Simulation summary

Experiment gives GeSe (Pnma) a formation enthalpy of -50.3 kJ/mol, or -0.26066 eV/atom (298.15 K).
Q: What does MACE-MPA-0 (machine-learned potential) give for rock-salt GeSe (remark: doubtful: it includes the strain energy of another functional's geometry)?
A: The formation energy is -0.22 eV/atom.

Task: estimate the PET-OMAD-S (machine-learned potential) result for ZrPtSi₂ [Pmn2₁].
Answer: formation energy -0.80 eV/atom

Task: estimate the PET-OMAD-S (machine-learned potential) result for GaAlSb2 [P-4m2].
Answer: shear modulus (Hill average) 27.83 GPa, Young's modulus (Hill average) 69.99 GPa, elastic constant C11 90.65 GPa, elastic constant C12 17.57 GPa, elastic constant C13 35.63 GPa and elastic constant C33 73.45 GPa

Task: estimate the DFT-PBEsol result for InMnH₃ [R3m].
Answer: formation energy 0.20 eV/atom

Task: estimate the DFT-PBE result for Mg3SbBi [P3m1] (-0.8% biaxial strain in the (0001) plane).
Answer: volume 27.7 Å³/atom

Task: estimate the DFT-PBEsol result for GeF2 [Pnma].
Answer: hole mass (harmonic mean over directions) 2.855 m_e

Q: What does PET-MAD-S 1.6 (machine-learned potential) give for ordered InAs₀.₂₅Sb₀.₇₅ [P-4m2]?
A: The volume is 33.2 Å³/atom.

Q: What does DFT-PBEsol give for TiMo [Pm-3m]?
A: The density of states within about 0.2 eV of the Fermi level is 1.697 states/eV per atom, the mean Fermi velocity is 4.213 10⁵ m/s, the Drude plasma energy (mean over directions) is 8.631 eV and the resistivity times mean free path, ρλ (mean over directions) is 3.641 10⁻¹⁶ Ω m².

Q: What does r2SCAN+rVV10 give for ordered Cd₀.₅Zn₀.₅S [P-3m1]?
A: The theoretical smallest direct gap is 1.759 eV.

Q: What does DFT-PBEsol give for Pb₂SnTiO₆ [R3m]?
A: The theoretical band gap is 2.57 eV.

Task: estimate the DFT-r2SCAN result for ordered W₀.₅Mo₀.₅N [P6₃/mmc] (+1.5% biaxial strain parallel to (0001)).
Answer: lowest optical phonon at the zone centre (negative if imaginary) 76.84 cm⁻¹

Q: What does DFT-PBEsol give for RbBC₇ [Amm2]?
A: The formation energy is -0.12 eV/atom.

Task: estimate the RPBE result for ordered Mg₀.₅Cd₀.₅Se [R3m] (+1% biaxial strain parallel to (10-10)).
Answer: volume 29.7 Å³/atom

Task: estimate the DFT-PBEsol result for ZrTi7Si8 [Amm2].
Answer: density of states within about 0.4 eV of the Fermi level 0.590 states/eV per atom

Task: estimate the DFT-r2SCAN result for Ta2O5 [Cmmm] (+0.75% biaxial strain in the (001) plane).
Answer: energy relative to the unstrained cell 2.873 meV/atom and mean in-plane stress, positive in tension 4.371 GPa

Task: estimate the DFT-PBE result for CdInGaO₄ [Imma] (-2.25% equibiaxial strain in (100), other strain components zero).
Answer: hole mass (harmonic mean over directions) 1.365 m_e and mean in-plane stress, positive in tension -8.340 GPa

Q: What does DFT-PBE give for Na₃Cl₂I [P-3m1] (+1.6% biaxial strain parallel to (0001))?
A: The volume is 27.2 Å³/atom.

Task: estimate the DFT-PBEsol result for ordered ZnGa₁.₅Al₀.₅O₄ [R-3m].
Answer: theoretical smallest direct gap 2.917 eV

Task: estimate the DFT-PBEsol result for In₃Li₅O₄ [C2/m].
Answer: volume 14.6 Å³/atom

Task: estimate the PET-MAD-S 1.6 (machine-learned potential) result for WCu [P4/mmm].
Answer: volume 13.8 Å³/atom

Measurements on unstrained Mo3Al (A15, Pm-3n) find a band gap of 0 eV (a metal, no gap).
Q: What does DFT-r2SCAN give for Mo3Al [Immm] (+1.5% shear strain between [010] and [001])?
A: The theoretical band gap is 0.00 eV.

Task: estimate the DFT-PBE result for ordered In₂.₅Al₀.₅N₂P [Cm] (ε = +3.6% along [100], all other strain components zero).
Answer: energy relative to the unstrained cell 10.74 meV/atom and uniaxial stress, positive in tension 5.357 GPa

Q: What does DFT-PBE give for Sc3In2N5 [R-3m]?
A: The theoretical smallest direct gap is 1.848 eV.

Task: estimate the DFT-PBE result for Bi2TiWO8 [C2] (+1.2% uniaxial strain along [010]).
Answer: hole mass (harmonic mean over directions) 0.746 m_e, energy relative to the unstrained cell 0.289 meV/atom and uniaxial stress, positive in tension 0.848 GPa

Task: estimate the DFT-PBEsol result for ordered Cd₀.₅Zn₀.₅S₀.₅Se₀.₅ [P3m1] (P = 4 GPa).
Answer: electron effective mass 0.11 m_e

Q: What does DFT-PBEsol give for Sn2OF5 [C2/m] (remark: doubtful)?
A: The hole mass (harmonic mean over directions) is 1.764 m_e.

Task: estimate the PET-OMat-S (machine-learned potential) result for MnCoB₂ [Pmn2₁].
Answer: bulk modulus 275 GPa

Q: What does DFT-PBEsol give for a free-standing 2D crystal of HfSnTe₄?
A: The work function is 5.20 eV.

Q: What does DFT (LDA) give for Pb2SeTe [R-3m]?
A: The formation energy is -0.44 eV/atom.

Experiment gives unstrained CoFe (phase not stated) a band gap of 0 eV (metallic, no gap).
Q: What does DFT (LDA) give for B2 CoFe [Pm-3m] (uniaxial strain ε = +0.8% along [001])?
A: The theoretical band gap is 0.00 eV.

In experiments on Cs3ZnCl5 (I4/mcm), the volume is 34.39 Å³/atom (292 K, diffraction).
Q: What does SevenNet-l3i5+D3(BJ) (machine-learned potential) give for Cs₃ZnCl₅ [I4/mcm]?
A: The volume is 34.1 Å³/atom.

Q: What does HSE06@PBE give for ordered Sn₀.₂₅Si₀.₇₅O₂ [P3] (+3% equibiaxial strain in (0001), other strain components zero)?
A: The theoretical smallest direct gap is 5.198 eV.